Calculated properties

## arsenic(III) iodide [No. 148], +1% [1-100] uniaxial strain
PBEsol+D3(BJ) results
theoretical minimum vertical band gap: 2.127 eV

## ordered SnS0.5Se0.5 [No. 59]
PBE results
lowest ω_opt(Γ) (< 0 if imaginary): -97.40 cm^-1

## intermetallic LaYPt4Ga4 [No. 99], biaxially strained by -2% in the (001) plane
PBE results
remark: doubtful
density of states at the Fermi level: 0.607 states/eV per atom

## intermetallic Pd2Ag [No. 63], at a pressure of 8 GPa
PBEsol results
theoretical band-gap energy: 0.00 eV

## HgZnSe2 [C2/m], on the lattice of HgZnTe2
rev-vdW-DF2 results
theoretical band-gap energy: 0.00 eV

## ZrSnSe3Te, two-dimensional structure, keeping the ZrTiSe3Te lattice
PBEsol results
mean nearest-neighbour distance: 2.661 Å
geometric thickness (center to center of the outermost atoms): 3.632 Å
mean bond length between the Sn site and its 6 nearest neighbours: 2.736 Å

## GaAl3As3Bi [No. 160]
PET-MAD-S 1.6+D3(BJ) (machine-learned potential) results
G_H: 34.32 GPa
VRH-averaged elastic modulus E: 86.80 GPa
c11: 110.7 GPa
c12: 39.23 GPa
c13: 31.22 GPa
c33: 129.0 GPa

## LaScSi2O7 [No. 5], biaxially strained by +2.4% in the (010) plane
r2SCAN results
cell volume per atom: 13.1 Å³/atom

## ordered Mg0.5Zn0.5Te [No. 156]
SevenNet-l3i5 (machine-learned potential) results
bulk modulus K: 38 GPa

## Rb [Im-3m]
r2SCAN results
bulk modulus K: 3 GPa
experiment: bulk modulus = 2.6 GPa (cubic, 298 K)

## KCdI3 (potassium cadmium iodide) [No. 221], at a pressure of 4 GPa
CHGNet 0.3.0 (machine-learned potential) results
lowest ω_opt(Γ) (< 0 if imaginary): -47.52 cm^-1

## CdMg4O5 [I-4m2], -0.8% biaxial strain in the (001) plane
PBEsol results
a: 3.272 Å
unit cell dimension c: 23.66 Å
volumetric mass density: 3.797 g/cc
mean nearest-neighbour distance: 1.998 Å
distance from cadmium to the closest atom in its first coordination shell: 2.186 Å
d_max from Cd to its first coordination shell: 2.186 Å

## SbInNi2O6 [No. 146], biaxially strained by +1% in the (0001) plane
PBEsol results
cell volume per atom: 11.0 Å³/atom

## ordered W0.75Mo0.25O3 [No. 99]
vdW-DF-C09 results
cell volume per atom: 13.9 Å³/atom

## W [Im-3m]
PBE results
cell volume per atom: 16.1 Å³/atom
experiment: volume = 15.85 Å³/atom (diffraction)

## Al4AsP3 [P-43m], +1.5% biaxial strain in the (111) plane
GLLB-SC results
theoretical minimum vertical band gap: 2.215 eV